Task: estimate the PBE+D3(BJ) result for rhombohedral SbI3 [R-3].
Answer: average volume per atom 40.3 Å³ per atom
Measurements on it find a volume of 42.20 Å³/atom (diffraction).